Computed values

[LDA] ZrNi2Si2 (I4/mmm): formation energy per atom = -0.91 eV/atom
[AM05] AlRu₂Nb (Fm3̄m): formation energy per atom = -0.63 eV/atom
[SevenNet-l3i5 (machine-learned potential)] HgBaO₂ (R3̄m) (remark: without LO-TO splitting): highest Γ-point phonon frequency = 588 1/cm
[GGA-PBEsol] Ni₃Mg₂P (R3̄m): D(E) averaged from about 0.2 eV below to about 0.2 eV above EF = 0.508 states/eV per atom, direction-averaged Drude plasma frequency = 4.945 eV, ωp (basal plane) = 3.602 eV, free-carrier plasma energy in the c direction = 6.887 eV, product of resistivity and electron mean free path, averaged over directions = 10.35 10⁻¹⁶ Ω m², bulk resistivity × MFP, basal plane = 16.35 10⁻¹⁶ Ω m²
[WC] Pt, at 20 GPa: D(E) averaged from about 0.2 eV below to about 0.2 eV above EF = 1.643 states/eV per atom, average Fermi velocity = 4.664 10⁵ m/s, direction-averaged Drude plasma frequency = 9.368 eV, product of resistivity and electron mean free path, averaged over directions = 3.319 10⁻¹⁶ Ω m²; vs measured: Pt (Fm-3m) at ambient pressure: plasma energy = 5.15 eV (Drude fit by eye to infrared optical constants)
[WC] rocksalt PbSe (Fm3̄m), +2.25% biaxial strain in the (001) plane: mean atomic volume = 29.5 A^3/atom; vs measured: unstrained PbSe (Fm-3m): volume = 28.45 Å³/atom (120 K, diffraction)
[SevenNet-0 (machine-learned potential)] MoW₂VC₄ (Pmm2) (remark: without LO-TO splitting): highest Γ-point phonon frequency = 744 1/cm
[HSE06@PBE] zinc-blende ZnS (F-43m), at 2.5 GPa: theoretical band gap = 3.58 eV; vs measured: ZnS (β, F-43m) at ambient pressure: band gap = 3.6 eV (0 K)